First-principles data

Br10K3Mo2O (I4/mmm) by DFT (PBE) → cell volume per atom 33.0 Å^3/atom
Na2ZnHfO4 (sodium zinc hafnium oxide) (C2/m), sheared by +2.4% between the [010] and [100] axes by PBE0 → calculated band-gap energy 5.40 eV
Ca3Ag3SbPAs (P-6) by DFT-LDA (remark: doubtful: it includes the strain energy of another functional's geometry) → heat of formation -0.81 eV/atom
FePd (P63/mmc), +2% biaxial strain in the (0001) plane, other dimensions held by DFT (PBEsol) → net spin moment 1.61 Bohr magnetons per atom; vs measured: unstrained Fe0.5Pd0.5 (alloy, Fm-3m): saturation moment per atom = 1.586 μB